DFT results

PBE+D3(BJ) gives In4 S1 Se2 Te1 in R3m a ΔH_f of -0.43 eV per atom.

GGA-PBEsol predicts that Ge2N2O in Cmc21 has a crystal density of 4.539 g/cm3, a mean nearest-neighbour (NN) spacing of 1.790 Å, a cell length a of 9.344 Å, a lattice parameter b of 5.783 Å, a length of lattice vector c of 5.126 Å and a mean distance between the germanium site and the 4 closest atoms of 1.816 Å. In the lab, Ge2N2O (Cmc21) shows a = 9.312, b = 5.755, c = 5.105 Å (diffraction, on the paper's own axes).

PBE+U predicts that O8 Sn1 Zn6 in Fm3̄m has a softest optical mode frequency at q = 0 (negative if unstable) of 74.41 cm-1.

rev-vdW-DF2 gives Cr1 S4 Ta1 in P6̄m2 (+4.5% (0001) biaxial strain) an average DOS within approximately ±0.2 eV of the Fermi level of 0.638 states/eV per atom, an E_strained − E_unstrained of 50.29 meV atom⁻¹ and an average in-plane normal stress (+ tensile, − compressive) of 9.342 GPa.

GGA-PBE predicts that La1 Nb1 O4 in I4₁/a (+4.5% [110]/[001] shear strain) has a mean nearest-neighbour (NN) spacing of 1.975 Å, a d_min(Nb–first shell) of 1.872 Å and a maximum distance from Nb to its first-shell neighbors of 1.878 Å.

GGA-PBE gives La3AgGeS7 in P63 a ΔH_f of -1.53 eV per atom.

GGA-PBE gives Ag3 K2 Na3 Se4 in Cm (+2% biaxial (001) strain at constant perpendicular cell length) (remark: doubtful) a direction-averaged hole mass m_h (harmonic mean) of 0.826 m_0.

GGA-PBEsol gives Hf1 Si4 Ta1 Zr2 in Pmmm (3 GPa) a maximum distance from Zr to its first-shell neighbors of 3.022 Å and a volume change of -2.207 %.